DFT results

| Formula | Symmetry | Functional | Result | measured |
|---|---|---|---|---|
| GdZn₂ | Imma | r2SCAN+rVV10 | formation energy from the elements -0.41 eV/atom | - |
| SmMg₃Rh₄ | P4/mmm | r²SCAN | volume per atom 16.3 Å3/atom | - |
| Li₂AuF₅ | P2₁/c | DD-r2SCANH with spin-orbit coupling | calculated VBM–CBM gap 6.83 eV | - |
| mercury tungstate (HgWO₄) | P-42₁m | r2SCANh | volume per atom 13.3 Å3/atom | HgWO4 (C2/c): volume = 13.47 Å³/atom (295 K, diffraction) |
| scheelite-type gadolinium vanadate | - | r²SCAN | D_calc 6.18 g/cm3; ΔE vs. competing phases 22 meV atom⁻¹; E_coh per atom 6.57 eV/atom | GdVO4 (I41/amd): density = 5.47 g/cm³ (single crystal) |
| tungsten diarsenide (WAs₂) | C2/m | r2SCAN+rVV10 | formation energy from the elements -0.09 eV/atom | - |
| vanadium dioxide (VO₂) | Pca2₁ | PBE+U | D_calc 4.56 g/cm3 | VO2 (P21/c): density = 4.65 g/cm³ (specific gravity) |
| Mg₂Ni₃P | R-3m | r²SCAN | net spin moment 0.00 μB/atom | - |